Simulation summary

formula, symmetry, system, theory, volume [Å³/atom], expt.
Co5Al4Ge, P4/mmm, spins alternating (110) planes, DFT-PBEsol, 11.3, -
Ti4Ru2NiAl9, P4mm, +2% axial strain in the [001] direction, HISS, 14.7, -
Ta2NbMo3, I4/mmm, -1.5% biaxial strain in the (001) plane, MACE-MPA-0 (machine-learned potential), 16.6, -
BeSe, P63/mmc, at 6 GPa, GFN1-xTB (tight binding), 14.3, -
ordered NaBr0.5I0.5, P4/mmm, -, DFT-r2SCAN, 30.3, -
YLuK2F8, P4/mmm, -, SevenNet-0 (machine-learned potential), 15.3, -
RhSn4, P3121, under 2 GPa pressure, DFT-PBEsol, 22.3, -
BaNiO3, P63mc, +1% biaxial strain in the (10-10) plane, PET-OMat-S (machine-learned potential), 13.8, unstrained BaNiO3 (P63mc): volume 13.20 Å³/atom (diffraction)